First-principles data

We ran PBE+U on Mn4B6O15 [P1] and found that its volume per atom is 12.1 Å³/atom. When low cristobalite (SiO$_{2}$) is calculated with PBE, the volume per atom is 15.3 Å³/atom. Experimentally, SiO2 (P41212) has a volume of 14.36 Å³/atom (301 K, diffraction). We ran MACE-MPA-0 (machine-learned potential) on CaNbO$_{2}$S [P4/mmm, no. 123] and found that its volume per atom is 16.1 Å³/atom. We ran PBE+D3(BJ) on NaSbCl2I2 [P3m1] (under 3 GPa pressure) and found that its volume per atom is 26.8 Å³/atom.